How well do first-principles methods describe Sc2(SeO3)(SeO4)(TeO3) (P21/c)?

Volume. Calculations give 14.43 Å³/atom with r²SCAN+rVV10 and 14.81 Å³/atom with r2SCAN. Measurements give 14.64 Å³/atom (298 K, diffraction).